DFT (r2SCAN) predicts that Th$_{4}$Ni$_{3}$Ge (space group Pmm2) (remark: the magnetic order is undecided) has a maximum atomic magnetic moment μ$_{max}$ of 0.11 Bohr magnetons, a saturation magnetization of 0.09 T and an absolute DOS spin polarization at E$_{F}$ of 1 %.

DFT (r2SCAN) gives WCoSi (space group Ama2) a formation energy per atom of -0.39 eV per atom.

DFT (r2SCAN) predicts that Sc2Nb3Si4 (space group Pnma) has a formation energy per atom of -0.87 eV per atom.

DFT (r2SCAN) gives the (0001) facet of Ba$_{3}$O$_{2}$(O$_{2}$) (space group P6$_{3}$/mmc) a surface energy of 0.25 J m-2.

HSE06 (on a learned potential's structures, which DFT didn't relax again where its forces were small, with any size correction from that potential's own relaxations, and in HSE06's lattice) predicts that LaY$_{7}$O$_{12}$ (space group C2/c) (remark: here with no correction for the supercell's size) has a HSE06 migration energy for three-dimensional vacancy-mediated O diffusion of 1.15 eV.

hybrid DFT (HSE06) predicts that In$_{2}$Si$_{2}$O$_{5}$ (space group Ibam) has a computed E$_{gap}$ of 2.59 eV.

DFT (r2SCAN) gives PbTa$_{7}$O$_{19}$ (space group P2) an incompressibility of 186 GPa.

DFT (r2SCAN) gives Ba$_{3}$Lu$_{4}$O$_{9}$(01$\bar{1}$2) surface (space group R32) a surface energy of 0.95 J m-2.

DFT (r2SCAN) predicts that Sc3SiB6 (space group Pmma) has a modulus of rigidity of 162 GPa and a Young's modulus of 372 GPa.

r²SCAN+U gives the (101) surface of WBO4 (space group I41/amd) a valence band maximum below the vacuum level of 5.71 eV.

DFT (r2SCAN) predicts that ScNi$_{6}$Ge$_{4}$ (space group P$\bar{6}$m2) has a cell volume per atom of 13.0 Å3/atom.

rev-vdW-DF2 gives Si$_{15}$As$_{16}$P$_{2}$S$_{15}$ (space group P1) a formation energy per atom of -0.25 eV per atom.

r²SCAN+rVV10 predicts that Rb$_{31}$Ga(BF$_{4}$)$_{2}$Br$_{24}$Cl$_{6}$ (space group Cmm2) has a depth of the hole polaron level of 3.06 eV and a self-trapped hole (STH) binding energy of 1.46 eV.

r²SCAN, of the electrons alone, at long wavelengths gives BaTa$_{2}$O$_{6}$ (space group Pbam) a n$_{max}$ − n$_{min}$ of 0.185 and a refraction index of 2.123.

DFT (r2SCAN) gives Re$_{3}$N (space group P6$_{3}$/mmc) an incompressibility of 409 GPa. Experimentally, Re3N (hexagonal, P-6m2) has a bulk modulus of 395 GPa (powder, experimental bulk modulus from cited work).

DFT (r2SCAN) gives Ni4PtB3 (space group I4/mcm) a magnetic moment per atom of 0.00 μ_B/atom.

DFT (r2SCAN) predicts that Ti$_{3}$Ir$_{2}$O$_{10}$ (space group Cmmm) (remark: the magnetic order is undecided) has a magnetic moment per atom of 0.01 μ_B/atom.

DFT (r2SCAN) predicts that Cs$_{2}$Rb$_{2}$BaSrTh$_{2}$O$_{8}$ (space group Pma2) has a formation energy per atom of -2.78 eV per atom.

hybrid DFT (HSE06) gives monoclinic Cu$_{2}$SiS$_{3}$ a cell volume per atom of 17.8 Å3/atom.

r²SCAN+U predicts that Co$_{3}$Mn$_{2}$O$_{8}$ (space group Imm2) has a magnetic moment per atom of 0.23 μ_B/atom.

DFT (r2SCAN) gives Na$_{2}$IrO$_{3}$ (space group C2/m) an incompressibility of 108 GPa. Experimentally, it has a bulk modulus of 89.9 GPa (single crystal, high-pressure single-crystal X-ray diffraction).

r²SCAN+rVV10 gives the (20-1) surface of SbTeSe (space group C2/m) a surface energy of 0.22 J m-2.

hybrid DFT (HSE06) predicts that CaBi$_{2}$O$_{6}$ (space group P4$_{2}$/mnm) has a computed minimum direct band gap of 0.94 eV.

HSEsol predicts that Ag16In16PSe15S15At (space group P1) has a calculated density of 5.53 g/cc and an energy above the lowest-energy combination of other phases of 17 meV per atom.

DFT (r2SCAN) gives K$_{2}$Au$_{3}$Si$_{4}$O$_{8}$ (space group P6/mmm) a modulus of rigidity of 20 GPa and a Young's modulus of 52 GPa.

DFT (r2SCAN) gives V2CuGa4 (space group P4/mbm) an incompressibility of 106 GPa.

DFT (r2SCAN) predicts that CdSnO$_{2}$(OH)$_{2}$(100) surface (space group C2/m) has a surface energy of 0.40 J m-2.

DD-RSH-CAM with spin-orbit coupling gives Al$_{2}$GeSe$_{4}$ (space group R$\bar{3}$m) a computed difference between the lowest direct and fundamental band gaps (E$_{dir}$ − E$_{g}$) in DD-RSH-CAM of 0.63 eV.

rev-vdW-DF2 predicts that PdGaOsAsTe$_{2}$ (space group P2$_{1}$/c) has a cell volume per atom of 20.7 Å3/atom.

hybrid DFT (HSE06) predicts that K$_{2}$SiTeO$_{6}$ (space group R3) has a computed minimum direct band gap of 5.33 eV.

r²SCAN+rVV10 gives CsAgZrTe$_{2}$S (space group Pnma) a computed minimum direct band gap of 0.37 eV.

DFT (r2SCAN) predicts that TlVO3 (space group P-1) has an incompressibility of 22 GPa.